Computed values

At the GW (G₀W₀@PBE) level, sodium yttrium sulfide in R-3m, rhombohedral shows a calculated band-gap energy of 3.7 eV. Experiment gives NaYS2 (R-3m) an optical gap of 4.01 eV (at room temperature, from photoluminescence excitation spectra, on an Eu-doped single crystal).

According to HSEsol, MgZnO2 in P-4m2 has a calculated minimum direct band gap of 3.570 eV. In the lab, MgZnO2 (alloy, P63mc) shows a band gap of 4.5 eV (film).

According to PET-OMat-S (machine-learned potential), NiPtAl in I4mm, tetragonal (remark: without LO-TO splitting) has an ω_max(Γ) of 322 cm-1.

At the DFT-PBEsol level, TiRu3Ta2 in P-3m1, trigonal (remark: without LO-TO splitting) shows an ω_max(Γ) of 218 cm-1.

According to DFT-PBEsol, RhCuAl2 in Fm-3m, cubic has a N(E) within ~0.2 eV of E_F of 0.350 states/eV per atom, a mean magnitude of the group velocity on the Fermi surface of 8.516 10⁵ m/s, a VRH shear modulus G of 54.96 GPa, a Young's modulus (Voigt–Reuss–Hill average) of 148.9 GPa, an elastic stiffness coefficient c11 of 197.5 GPa and an elastic stiffness coefficient c12 of 157.4 GPa.

At the DFT-PBEsol level, zinc-blende boron phosphide (biaxial ε_∥ = -2.4%, (001) plane) shows a crystal density of 3.114 g/cm^3, a mean nearest-neighbour distance of 1.935 Å, a shortest B nearest-neighbour distance of 1.935 Å, a longest B bond length in the first coordination shell of 1.935 Å and a strain perpendicular to the (001) plane of 1.132 %. Measurements on unstrained BP (cubic, F-43m) find a density of 2.97 g/cm³.

At the PET-OMAD-S (machine-learned potential) level, AlB2-type hafnium diboride in P6/mmm, hexagonal shows a V/N of 10 Å3/atom. Experiment gives HfB2 (P6/mmm) a volume of 9.90 Å³/atom (diffraction).

According to DFT-PBEsol, VNbCN in P3m1, trigonal has a bulk modulus of 321 GPa.

At the DFT-PBEsol level, Sc3ZnC in Pm-3m, cubic shows a bulk modulus of 99 GPa.

According to SevenNet-l3i5 (machine-learned potential), Ca3BN3 in P4/mmm, tetragonal (biaxial ε_∥ = -2.4%, (001) plane) has an E_strain of 8.229 meV atom⁻¹ and a mean in-plane stress (negative in compression) of -3.819 GPa.

At the DFT-PBEsol level, copper (under 8 GPa pressure) shows a lattice parameter a of 3.513 Å, a crystal density of 9.740 g/cm^3, a mean nearest-neighbour distance of 2.484 Å, a shortest Cu nearest-neighbour distance of 2.484 Å, a longest Cu bond length in the first coordination shell of 2.484 Å and a relative volume variation of -4.174 %. When Cu (ccp, Fm-3m) at ambient pressure is measured, a = 3.615 Å. When Cu (fcc, Fm-3m) at ambient pressure is measured, the density is 8.94 g/cm³.

According to DFT-PBEsol, aluminum nitride (+1.2% strain applied along the [1-100] axis) has an average transverse strain of -0.303 %.

At the DFT-PBEsol level, zinc-blende AlAs in F-43m (+1.6% uniaxial strain along [001]) (remark: without LO-TO splitting) shows an ω_max(Γ) of 353 cm-1. Measurements on unstrained AlAs (zinc blende, F-43m) find a highest zone-centre phonon of 363 cm⁻¹ (Raman).

At the DFT-r2SCAN level, tetragonal perovskite PTO (ε_biax = +2% in the (001) plane, all other strains zero) shows a hole effective mass (harmonic mean over directions) of 0.566 m_e, an E_strain of 9.882 meV atom⁻¹ and a mean in-plane stress (negative in compression) of 6.197 GPa.

At the DFT-PBEsol level, CaGaSiH in P3m1, trigonal shows a VRH shear modulus G of 45.25 GPa, a Young's modulus (Voigt–Reuss–Hill average) of 108.2 GPa, an elastic stiffness coefficient c11 of 163.9 GPa, an elastic stiffness coefficient c12 of 46.18 GPa, an elastic stiffness coefficient c13 of 24.34 GPa and an elastic stiffness coefficient c33 of 69.56 GPa.

At the DFT (LDA) level, CsCl-type CaHg in Pm-3m shows a bulk modulus of 50 GPa.

At the PET-OMat-S (machine-learned potential) level, ordered Mg0.5Hg0.5S in P-4m2, tetragonal (biaxial ε_∥ = -1%, (001) plane) shows a directionally averaged lattice thermal conductivity κ_L at 300 K of 2.583 W/m-K, a κ_L perpendicular to c at 300 K of 3.196 W/m-K, a κ_L,c(300 K) of 1.357 W/m-K and a direction-averaged lattice contribution to the thermal conductivity at 300 K with every element isotopically pure of 2.619 W/m-K.

At the HSE06@PBE level, CsCl-type rubidium iodide in Pm-3m, cubic shows a calculated band-gap energy of 4.3 eV. As measured, RbI (rocksalt, Fm-3m) has a band gap of 6.1 eV.

According to PET-OMat-S (machine-learned potential), WMo2Pt in P4/mmm, tetragonal has a wavenumber of the lowest-lying optical phonon at the Brillouin zone centre (negative if imaginary) of 111.8 cm-1.

At the DFT-r2SCAN level, infinite-layer CaCuO2 shows a phonon-limited basal-plane resistivity at 300 K of 4.339 micro-ohm cm, a phonon resistivity ρ_ph parallel to c at T = 300 K of 260.0 micro-ohm cm, an electron-phonon coupling constant λ of 0.112 and an electronic MFP λ_e (T = 300 K) of 31.04 nm.

According to DFT-PBEsol, MgZn2O3 in I-4m2, tetragonal (+4.5% strain applied along the [001] axis) has a bulk modulus of 133 GPa.

At the HSEsol level, epsilon-indium(III) sulfide shows a calculated band-gap energy of 1.4 eV. Measurements on In2S3 (I41/amd) find a band gap of 2.12 eV (powder, optical characterisation).

According to DFT-r2SCAN, rhombohedral LAO has a lattice parameter a of 5.364 Å, a unit-cell edge length c of 13.10 Å, a crystal density of 6.529 g/cm^3 and a mean nearest-neighbour distance of 2.025 Å. Experiment gives LaAlO3 (R-3c) a = 3.79 Å (pseudo-cubic perovskite, single crystal, pseudo-cubic lattice parameter) and a density of 6.51 g/cm³ (rhombohedral perovskite).

According to DFT-PBEsol, B4P3N in P-43m, cubic has a crystal density of 3.109 g/cm^3, a mean nearest-neighbour distance of 1.781 Å, a lattice parameter a of 4.313 Å, an avg. distance from P to its 4 NNs of 1.934 Å and an avg. distance from N to its 4 NNs of 1.690 Å.

According to DFT-PBEsol, Rb3AgCl4 in Pm-3m, cubic has a VRH shear modulus G of 9.21 GPa, a Young's modulus (Voigt–Reuss–Hill average) of 24.12 GPa, a highest Γ-point phonon frequency of the simulation cell of 167.3 cm-1, a Hill-averaged Poisson ratio of 0.310, a polycrystalline longitudinal elastic wave velocity v_l of 3.140 km/s and a transverse wave speed c_T in a polycrystalline solid of 1.647 km/s.

At the DFT-PBE level, ordered CuI0.5Br0.5 in P-4m2, tetragonal shows a V/N of 26 Å3/atom.

At the DFT-r2SCAN level, anti-CdI2-type dititanium oxide in P-3m1, trigonal shows a N(E) within ~0.2 eV of E_F of 0.327 states/eV per atom, a mean magnitude of the group velocity on the Fermi surface of 4.141 10⁵ m/s, a Drude plasma energy ħω_p averaged over directions of 3.798 eV, a free-carrier plasma energy in the ab plane of 3.193 eV, a Drude plasma energy ħω_p along the c axis of 4.783 eV and an orientationally averaged ρλ figure of merit of 16.24 10⁻¹⁶ Ω m².

According to Stillinger-Weber (force field), zinc-blende cadmium sulphide in F-43m, cubic (biaxial ε_∥ = +1.5%, (110) plane) has an E_strain of 4.597 meV atom⁻¹ and a mean in-plane stress (negative in compression) of 1.945 GPa.

At the MACE-MPA-0 (machine-learned potential) level, InAlO3 in R3m, rhombohedral shows an elastic stiffness coefficient c44 of 102.5 GPa, a Hill-averaged Poisson ratio of 0.297, a polycrystalline longitudinal elastic wave velocity v_l of 7.186 km/s, a transverse wave speed c_T in a polycrystalline solid of 3.860 km/s and a Debye temperature Θ_D from the average sound velocity of 573.1 K.

At the revPBE level, CrB-type calcium monosilicide in Cmcm, orthorhombic shows a N(E) within ~0.2 eV of E_F of 0.443 states/eV per atom.

According to WC, TaW in P4/nmm, tetragonal has a N(E) within ~0.2 eV of E_F of 0.596 states/eV per atom and a mean magnitude of the group velocity on the Fermi surface of 7.301 10⁵ m/s.

At the DFT-r2SCAN level, cubic rubidium selenide (ε_biax = +1.5% in the (001) plane, all other strains zero) shows an E_strain of 2.031 meV atom⁻¹ and a mean in-plane stress (negative in compression) of 0.506 GPa.